PET-OMat-S (machine-learned potential) gives Al₂RhRu in No. 123 a C44 of 114.7 GPa, a Poisson's ratio (Voigt–Reuss–Hill average) of 0.261, a polycrystalline longitudinal sound velocity of 6.567 km s⁻¹, a shear sound speed (polycrystalline) of 3.735 km s⁻¹ and a θD from elastic constants of 519.2 K.
PBE+D3 predicts that Sn₂GeSi in No. 115 (remark: doubtful) has a C44 of 36.63 GPa, a Poisson's ratio (Voigt–Reuss–Hill average) of 0.264, a calculated Vickers hardness (empirical relation) of 4.386 GPa, a polycrystalline longitudinal sound velocity of 4.306 km s⁻¹, a shear sound speed (polycrystalline) of 2.438 km s⁻¹ and a θD from elastic constants of 263.6 K.
WC predicts that PbTiSr₂O₆ in No. 225 has a C44 of 52.80 GPa.
MACE-MPA-0 (machine-learned potential) predicts that CaTaB4C4 in P4/m has a C44 of 23.19 GPa.
SevenNet-0 (machine-learned potential) gives Hg₂AsI in No. 160 a C44 of 1.47 GPa.
SevenNet-0 (machine-learned potential) predicts that AlBNP in No. 156 has a C44 of 33.17 GPa, a Poisson's ratio (Voigt–Reuss–Hill average) of 0.349, a polycrystalline longitudinal sound velocity of 7.803 km s⁻¹, a shear sound speed (polycrystalline) of 3.757 km s⁻¹ and a θD from elastic constants of 555.3 K.
PET-OMAD-S (machine-learned potential) gives InLu₃N₄ in No. 139 a C44 of 144.2 GPa, a Poisson's ratio (Voigt–Reuss–Hill average) of 0.122, a polycrystalline longitudinal sound velocity of 5.056 km s⁻¹, a shear sound speed (polycrystalline) of 3.316 km s⁻¹ and a θD from elastic constants of 463.4 K.
MACE-MPA-0 (machine-learned potential) gives Ba2HfNbO6 in P4/mmm a C44 of 67.99 GPa.
SevenNet-l3i5+D3(BJ) (machine-learned potential) gives CdLi₂GeSe₄ in No. 121 a C44 of 15.63 GPa, a Poisson's ratio (Voigt–Reuss–Hill average) of 0.361, a polycrystalline longitudinal sound velocity of 3.511 km s⁻¹, a shear sound speed (polycrystalline) of 1.635 km s⁻¹ and a θD from elastic constants of 190.2 K.
PET-OMat-S (machine-learned potential) predicts that TaLi₂AsO₆ in No. 148 has a C44 of 135.0 GPa, a Poisson's ratio (Voigt–Reuss–Hill average) of 0.216, a polycrystalline longitudinal sound velocity of 7.112 km s⁻¹, a shear sound speed (polycrystalline) of 4.278 km s⁻¹ and a θD from elastic constants of 656.4 K.
GGA-PBEsol gives Ge (germanium) in No. 221 (under 10 GPa) a C44 of 9.12 GPa.
WC gives In₂PAs in No. 156 a C44 of 23.10 GPa, a Poisson's ratio (Voigt–Reuss–Hill average) of 0.300, a calculated Vickers hardness (empirical relation) of 4.302 GPa, a polycrystalline longitudinal sound velocity of 4.404 km s⁻¹, a shear sound speed (polycrystalline) of 2.355 km s⁻¹ and a θD from elastic constants of 260.7 K.
SevenNet-l3i5 (machine-learned potential) gives Ti₄CP₂ in No. 189 a C44 of 106.9 GPa, a Poisson's ratio (Voigt–Reuss–Hill average) of 0.283, a polycrystalline longitudinal sound velocity of 7.479 km s⁻¹, a shear sound speed (polycrystalline) of 4.114 km s⁻¹ and a θD from elastic constants of 570.7 K.
GFN1-xTB (tight binding) gives AlGa₃As₄ in No. 156 a C44 of 22.06 GPa, a Poisson's ratio (Voigt–Reuss–Hill average) of 0.276, a calculated Vickers hardness (empirical relation) of 4.340 GPa, a polycrystalline longitudinal sound velocity of 4.420 km s⁻¹, a shear sound speed (polycrystalline) of 2.459 km s⁻¹ and a θD from elastic constants of 285.1 K.
PET-OMat-S (machine-learned potential) gives YIn4N5 in I4/mmm a C44 of 113.6 GPa, a Poisson's ratio (Voigt–Reuss–Hill average) of 0.249, a polycrystalline longitudinal sound velocity of 6.079 km s⁻¹, a shear sound speed (polycrystalline) of 3.514 km s⁻¹ and a θD from elastic constants of 488.2 K.
PET-MAD-S 1.6 (machine-learned potential) predicts that Sr₂NaSiCl in No. 99 has a C44 of 3.45 GPa and a Poisson's ratio (Voigt–Reuss–Hill average) of 0.254.
PET-OMat-S (machine-learned potential) predicts that TaLi₂SbO₆ in No. 148 has a C44 of 123.3 GPa, a Poisson's ratio (Voigt–Reuss–Hill average) of 0.217, a polycrystalline longitudinal sound velocity of 6.625 km s⁻¹, a shear sound speed (polycrystalline) of 3.984 km s⁻¹ and a θD from elastic constants of 593.6 K.
GGA-PBE predicts that L12 Ni₃Au has a C44 of 93.69 GPa, a largest atomic spin magnetic moment of 0.544 μB, a Poisson's ratio (Voigt–Reuss–Hill average) of 0.331, a polycrystalline longitudinal sound velocity of 4.674 km s⁻¹, a shear sound speed (polycrystalline) of 2.349 km s⁻¹ and a θD from elastic constants of 336.6 K.
PET-OMat-S (machine-learned potential) gives Co3Ag in P-6m2 a C44 of 41.35 GPa, a Poisson's ratio (Voigt–Reuss–Hill average) of 0.336, a polycrystalline longitudinal sound velocity of 4.919 km s⁻¹, a shear sound speed (polycrystalline) of 2.445 km s⁻¹ and a θD from elastic constants of 350.1 K.
r2SCAN meta-GGA predicts that fluorite-type platinum dialuminide has a C44 of 50.73 GPa, a Poisson's ratio (Voigt–Reuss–Hill average) of 0.358, a polycrystalline longitudinal sound velocity of 5.021 km s⁻¹, a shear sound speed (polycrystalline) of 2.359 km s⁻¹ and a θD from elastic constants of 306.7 K.
SevenNet-l3i5 (machine-learned potential) predicts that W2MoN3 in P-6m2 has a C44 of 69.73 GPa, a Poisson's ratio (Voigt–Reuss–Hill average) of 0.380, a polycrystalline longitudinal sound velocity of 6.146 km s⁻¹, a shear sound speed (polycrystalline) of 2.708 km s⁻¹ and a θD from elastic constants of 417.0 K.
rigid-ion Morse (force field) gives alpha-quartz GeO2 in P3221 a C44 of 19.76 GPa, a Poisson's ratio (Voigt–Reuss–Hill average) of -0.129, a polycrystalline longitudinal sound velocity of 3.322 km s⁻¹, a shear sound speed (polycrystalline) of 2.479 km s⁻¹ and a θD from elastic constants of 310.9 K. In the lab, it shows a C44 of 37 GPa (single crystal, Brillouin scattering), a longitudinal speed of sound of 4.1 km/s (α-quartz, polycrystal) and a transverse speed of sound of 2.55 km/s (α-quartz, polycrystal). In the lab, GeO2 (amorphous) shows a Debye temperature of 307 K (from elastic constants, sound velocities). In the lab, GeO2 (amorphous, vitreous) shows a Poisson's ratio of 0.197 (298 K).
PET-MAD-S 1.6+D3(BJ) (machine-learned potential) gives Hg₂SeS in No. 115 (lattice fixed to that of Cd₂SeS) a C44 of 15.81 GPa, a Poisson's ratio (Voigt–Reuss–Hill average) of 0.422, a polycrystalline longitudinal sound velocity of 3.058 km s⁻¹, a shear sound speed (polycrystalline) of 1.123 km s⁻¹ and a θD from elastic constants of 127.2 K.
PET-MAD-S 1.6 (machine-learned potential) gives delafossite copper scandium oxide in No. 166 a C44 of 23.48 GPa, a Poisson's ratio (Voigt–Reuss–Hill average) of 0.342, a polycrystalline longitudinal sound velocity of 6.828 km s⁻¹, a shear sound speed (polycrystalline) of 3.349 km s⁻¹ and a θD from elastic constants of 479.9 K.